Computed values

According to DFT (r2SCAN), AgAu6SiSr2 (C2/m) has a formation energy of -0.46 eV/atom.

According to DFT (r2SCAN), NiSi4Ti4 (Pnma) has a formation energy of -0.79 eV/atom.

At the DFT (r2SCAN) level, BaCuP2 (P2/m) shows a formation energy of -0.69 eV/atom.

In the lab, NiAl (Pm-3m) shows a formation enthalpy of -120 kJ/mol (thermochemical measurement). According to DFT (r2SCAN), nickel monoaluminide (C2/m) has a formation energy of -0.58 eV/atom.

According to DFT (r2SCAN), Cd2SnTh (P4/mmm) has a formation energy of -0.33 eV/atom.

According to DFT (r2SCAN), lithium digermanate (Ccc2) has a formation energy of -2.00 eV/atom.

At the DFT (r2SCAN) level, Ag2Au4Ba (I4/mmm) shows a formation energy of -0.37 eV/atom.

According to DFT (r2SCAN), La3RhSr (P63/mmc) has a formation energy of -0.30 eV/atom.

According to DFT (r2SCAN), AuMgPt (Cm) has a formation energy of -0.61 eV/atom.

At the DFT (r2SCAN) level, Bi2Co2Y7 (Imm2) shows a formation energy of -0.39 eV/atom.

At the DFT (r2SCAN) level, AgLi2Se4V (I-4) shows a formation energy of -0.85 eV/atom.

According to r²SCAN+rVV10, Br6PbRbSb (P312) has a formation energy of -1.06 eV/atom.

According to DFT (r2SCAN), PtRh5Te8 (F-43m) has a formation energy of -0.43 eV/atom.

According to r²SCAN+rVV10, Ba4CuInS6 (P21/c) has a formation energy of -1.87 eV/atom.

At the DFT (r2SCAN) level, NbSi2Ti2 (P4/mbm) shows a formation energy of -0.80 eV/atom.

At the DFT (r2SCAN) level, CoMg2Sc3 (Cmmm) shows a formation energy of -0.02 eV/atom.

According to DFT (r2SCAN), In2PtSr5 (Pbam) has a formation energy of -0.53 eV/atom.

At the DFT (r2SCAN) level, Cu2GaLaNi (Imm2) shows a formation energy of -0.30 eV/atom.

According to r²SCAN+U, NaTlNpCl6 (P-31c) has a formation energy of -1.92 eV/atom.

According to DFT (r2SCAN), CaPdPtGa2 (I-4m2) has a formation energy of -0.83 eV/atom.

According to DFT (r2SCAN), HfNiP (P63/mmc) has a formation energy of -1.15 eV/atom.

At the DFT (r2SCAN) level, AcO6SbZr (P-31c) shows a formation energy of -2.94 eV/atom.

According to DFT (r2SCAN), AuBaGeSi2Sr (Fmmm) has a formation energy of -0.68 eV/atom.

According to DFT (r2SCAN), Ba10Ge7O3 (P-6m2) has a formation energy of -1.28 eV/atom.

According to DFT (r2SCAN), Mg3Rh4Sn4 (Immm) has a formation energy of -0.42 eV/atom.

According to DFT (r2SCAN), B2MoRu5Zr2 (P4/mbm) has a formation energy of -0.60 eV/atom.

According to DFT (r2SCAN), YSc2P3 (Immm) has a formation energy of -1.72 eV/atom.

According to r²SCAN+rVV10, C7H8N2O2 (P-1) has a formation energy of -0.18 eV/atom.

At the DFT (r2SCAN) level, CuLi2N (Pnma) shows a formation energy of -0.37 eV/atom.

According to DFT (r2SCAN), InLaO6W (P-31c) has a formation energy of -2.61 eV/atom.

According to DFT (r2SCAN), K2Sn4Sr (C2/c) has a formation energy of -0.42 eV/atom.

At the r²SCAN+U level, BaNpVO6 (P312) shows a formation energy of -2.92 eV/atom.